Calculated properties

r2SCAN run on Ca2Ag6Zn11 (space group R-3m) finished: ΔEf = -0.2 eV per atom
r2SCAN run on Ca1 O4 Pd3 (space group No. 223) finished: ΔEf = -1.3 eV per atom
r2SCAN run on Fe1 Ti1 (space group No. 65) finished: ΔEf = -0.2 eV per atom [observed: Fe1 Ti1 (Pm-3m): formation enthalpy = -45 kJ/mol, or -0.2332 eV/atom (298 K, solution calorimetry in liquid Al)]
r2SCAN run on Fe1 N2 Rb1 (space group No. 227) finished: ΔEf = 0.0 eV per atom
r2SCAN+rVV10 run on Cu3SeS5 (space group P21/c) finished: ΔEf = -0.2 eV per atom
r2SCAN+rVV10 run on Cd1 Cl6 Cs2 Tc1 (space group No. 225) finished: ΔEf = -1.6 eV per atom
r2SCAN run on Cd1 S4 Sn1 Sr2 (space group No. 6) finished: ΔEf = -1.5 eV per atom
r2SCAN+rVV10 run on RbAgBr4 (space group P21/c) finished: ΔEf = -0.8 eV per atom
PBE run on O3 Si1 Sr1 (space group No. 19) finished: ΔEf = -3.0 eV per atom [observed: O3 Si1 Sr1 (C2/c): formation enthalpy = -390.4 kcal/mol (298 K)]
HSE06 run on Cu1 Li5 Se3 (space group No. 44) finished: ΔEf = -1.2 eV per atom
r2SCAN+rVV10 run on Pd3 Rb8 Sb8 (space group No. 12), no spin finished: ΔEf = -0.5 eV per atom
PBE run on B7 H3 O6 S3 (space group No. 146) finished: ΔEf = -1.3 eV per atom